formula & space group & system & method & remark & calculated minimum direct band gap [eV] & experimental value \\
\hline
Ge3H & - & sheet & r²SCAN & - & 0.784 & - \\
trigonal In3As2Sb & #156 & (11-20) surface, 4.4 Å film & GGA-PBEsol & - & 1.547 & - \\
trigonal Ga3SbAs2 & #156 & (11-20) surface, 8.4 Å film & HSEsol & - & 1.548 & - \\
orthorhombic In2Sc2YN5 & #44 & - & GGA-PBE & - & 0.996 & - \\
CO2 & P3221 & - & GGA-PBE & - & 6.444 & - \\
rhombohedral CdCl2 & #166 & two-dimensional crystal, 2 layers & HSE06@PBE & - & 5.030 & bulk CdCl2 (R-3m): band gap 6.4 eV (single crystal, near-normal-incidence reflectance) \\
HgTe & - & (110) slab, about 12 Å thick, with S for the outermost Te & GGA-PBE & doubtful: the gap is so narrow that the bands may be crossed or inverted & 0.126 & - \\
rhombohedral Sn3S2Se4 & #146 & - & PBE+D3 & - & 1.011 & - \\